Computed values

crystal  space group  system  theory  remark  theoretical band gap [eV]  measured
IrCo$_2$AgAl$_4$  R-3m, no. 166  fixed IrCo$_2$NiAl$_4$ cell  HSE06  -  0.0  -
InSbF$_6$  C2/m, no. 12  +1.5% uniaxial strain parallel to [100]  HSE06  -  4.1  -
C$_3$H$_6$CrN$_2$O$_6$  P2$_1$/m, no. 11  -2.25% (001) biaxial strain, out-of-plane dimension fixed  HSE06  -  2.8  -
Ga$_2$BiSbO$_8$  Immm, no. 71  -  HSE06  -  1.6  -
PtCu  C2  -  WC  -  0.0  -
Na$_4$UO$_5$  I4/m, no. 87  +0.75% uniaxial strain parallel to [001]  MGGAC  -  2.2  -
Cs2InH5  P4/mmm  +1% uniaxial strain along [110]  PBEsol  -  1.5  -
CaCdPH  P6$_3$mc, no. 186  biaxial ε$_∥$ = +2%, (0001) plane  HSE06  -  2.0  -
delafossite PdCoO$_2$  -  -  HSE06  -  0.0  band gap = 0 eV (delafossite, metallic, no gap)
NbMoC$_2$  P-6m2, no. 187  -  HSE06  -  0.0  -
C$_{20}$H$_{14}$N$_2$S$_6$  P2$_1$/c, no. 14  -  HLE17  -  1.1  -
CdCu$_2$I$_4$  I-42m, no. 121  -  DD-PBE0  -  2.7  -
Ir2Pb  Pnma  on the lattice of Ir2Sn  HSE06  -  0.0  -
MgCdB$_4$  Cm, no. 8  -  BLYP  -  0.0  -
Cr$_6$SnSi  P-3, no. 147  -  HSEsol  -  0.0  -
SnC$_2$N$_2$Se$_2$  P-1, no. 2  -  mBJ  -  2.7  -
ZrAu$_4$  I4/m, no. 87  biaxial ε$_∥$ = +1%, (001) plane  HSEsol+SOC  -  0.0  -
TaNb3As2N2  Cm  at 4.5 GPa  LAK  -  0.0  -
SiSe$_2$ (silicon(IV) selenide)  C2/c, no. 15  -  PBEsol  -  0.8  SiSe2 (phase not stated): band gap = 2.4 eV
Ga4NSb3  P3m1  -  HSE06  -  0.0  -
C$_{26}$H$_{12}$S$_8$  P-1, no. 2  -  DD-RSH-CAM  doubtful: the cell may not be fully relaxed  2.8  -
Ge$_2$SnSiO$_8$  Pmmm, no. 47  -2% uniaxial strain parallel to [001]  r2SCAN  -  2.5  -
MnCoP$_2$  P4/mmm, no. 123  P = 6 GPa  PBEsol+SOC  -  0.0  -
NaAu3HfTe4  P-43m  +3.6% biaxial strain in the (001) plane  r2SCANh  -  1.1  -
Ba$_2$AgAu$_4$Sb$_3$  P-4m2, no. 115  +0.75% uniaxial strain parallel to [110]  HSE06  -  0.0  -
Zr$_2$VS$_4$Se$_2$  P3m1, no. 156  P = 4 GPa  rev-vdW-DF2  -  0.0  -
AsS$_2$  P6$_3$/mmc, no. 194  -  vdW-DF3-opt2  -  0.0  -
Ca$_3$SO$_6$  R-3, no. 148  fixed Ca$_3$SeO$_6$ cell  LDA  -  3.6  -
RbHg2ScTe4  I222  -  r2SCAN  -  1.5  -
Cs$_2$CoSeSF  Cm, no. 8  +2% uniaxial strain parallel to [11-20]  r2SCAN  -  1.1  -
Sr$_5$Bi$_2$OTe  P4/mmm, no. 123  P = 4.5 GPa  GLLB-SC  -  1.8  -
SrZrN$_2$  I-42d, no. 122  P = 3 GPa  HSE06  -  3.3  -